Simulation summary

r²SCAN gives β-V₂Cu₂O₇ (C2/c, #15) a volume of 13.3 Å³/atom. Experiment gives V2Cu2O7 (C2/c) a volume of 13.30 Å³/atom (diffraction).